First-principles data

Q: What does PBEsol give for Pd3NiSn2Sb6 (R-3) (+0.5% biaxial strain in the (10-10) plane)?
A: The average volume per atom is 22.1 Å³/atom.

Task: estimate the rVV10 result for YGaI₂Cl₂ (P1̄).
Answer: average volume per atom 35.2 Å³/atom

Task: estimate the LDA result for Zr₅S₆Te₄ (P3m1).
Answer: density of states within about 0.4 eV of the Fermi energy 0.319 states/eV per atom

Q: What does LDA give for La2V2C3 (C2/m) (on the lattice of La2Cr2C3)?
A: The density of states within about 0.2 eV of the Fermi energy is 0.597 states/eV per atom.

Task: estimate the MS1 result for MgCdS2 (P3m1) (-1% biaxial strain in the (10-10) plane).
Answer: effective mass of electrons 0.23 m0

Q: What does rev-vdW-DF2 give for C₅P₄ (R3c)?
A: The lowest zone-center optical phonon frequency (negative if imaginary) is 35.15 cm⁻¹.

Task: estimate the r²SCAN result for zinc blende TaN (F4̄3m).
Answer: formation energy per atom -0.84 eV per atom
Experiment gives TaN (phase not stated) a formation enthalpy of -58.2 kcal/mol (298 K).

Q: What does HLE17 give for AlAu₃O₆ (C2/m) (+1% uniaxial strain parallel to [010])?
A: The calculated Eg^dir is 1.069 eV.

Q: What does PBEsol give for CaIn2Pb (P4/mmm)?
A: The bulk elastic modulus is 44 GPa.

Task: estimate the SCAN result for Ca2Ta2O7 (C2/m) (remark: doubtful: it includes the strain energy of another functional's geometry).
Answer: formation energy per atom -3.30 eV per atom

Task: estimate the MACE-MPA-0 (machine-learned potential) result for Cs₂MgSi (Cmcm) (remark: without LO-TO splitting).
Answer: ω_max(Γ) 336 cm⁻¹

Q: What does PBEsol give for BaMn₃O₄ (Cmmm)?
A: The density of states within about 0.2 eV of the Fermi energy is 0.429 states/eV per atom, the DOS spin polarization near EF is -46.57 % and the largest atomic spin magnetic moment is 3.496 Bohr magnetons.

Q: What does HSE06 give for CoIn₂TiO₆ (R3) (under biaxial strain of +2.25% in the (0001) plane)?
A: The largest atomic spin magnetic moment is 2.705 Bohr magnetons.

Q: What does r2SCAN+D4+SOC give for C12H8AuN5O3 (C2)?
A: The calculated bandgap is 1.49 eV.

Q: What does HISS give for BaCr₂O₅ (Pmmn) (+3% uniaxial strain parallel to [001])?
A: The calculated Eg^dir is 3.871 eV.

Task: estimate the r²SCAN result for Ti₄ZnRh (P4/nmm) (under 8 GPa).
Answer: density of states within about 0.4 eV of the Fermi energy 0.611 states/eV per atom

Q: What does HSE06 give for Lu₂Sc₆SbAs₇ (Imm2) (-2% uniaxial strain parallel to [010])?
A: The calculated bandgap is 0.00 eV.

Q: What does HSE06 give for Sr3Ag2Zn2Sb4 (P-3m1) (+2.25% shear strain between [1-100] and [0001])?
A: The density of states within about 0.4 eV of the Fermi energy is 0.036 states/eV per atom.

Q: What does rev-vdW-DF2 give for SnBr₂ (Pnma) (+3% uniaxial strain parallel to [001])?
A: The effective mass of electrons is 0.59 m0.

Task: estimate the PET-MAD-S 1.6+D3(BJ) (machine-learned potential) result for C₈H₁₀N₂O₆ (P1).
Answer: average volume per atom 9.0 Å³/atom
As measured, it has a volume of 9.63 Å³/atom (293 K, diffraction).

Q: What does HSE06+D3 give for PdO₂F₂ (P1̄) (under 2 GPa)?
A: The calculated Eg^dir is 2.363 eV.

Task: estimate the PBEsol result for ScFeGe (I4/mmm) (opposite spins on successive (001) layers).
Answer: calculated bandgap 0.00 eV

Q: What does LDA give for InTe₂ (P6₃/mmc)?
A: The density of states within about 0.2 eV of the Fermi energy is 0.669 states/eV per atom.

Q: What does r2SCAN+SOC give for CeGa (Pm3̄m) (remark: doubtful: it includes the strain energy of another functional's geometry)?
A: The total energy with respect to the Cmcm structure is 43.51 meV atom⁻¹.